First-principles data

Task: estimate the DFT-r2SCAN result for CuFeS<sub>2</sub> in I-42d, tetragonal.
Answer: mean atomic volume 18 Å^3/atom
Measurements on it find a volume of 18.22 Å³/atom (diffraction).